Simulation summary

crystal  space group  case  theory  remark  highest optical phonon frequency at Γ [1/cm]  observed
Zn2SSe  P3m1  at 1 GPa  PBEsol  without LO-TO splitting  308  -
rubidium platinum carbide Rb2PtC2  P-3m1, trigonal  fixed K2PtC2 cell  PBEsol  without LO-TO splitting  1823  unstrained Rb2PtC2 (P-3m1): highest zone-centre phonon = 1833 cm⁻¹ (powder, Raman)
rocksalt LiBr  Fm-3m, cubic  -  PBEsol  without LO-TO splitting  181  LiBr (Fm-3m): highest zone-centre phonon = 171 cm⁻¹ (film, 295 K, far-infrared transmission minimum)
ordered LuGa0.5Al0.5O3  R3, rhombohedral  -  PBE  without LO-TO splitting  660  -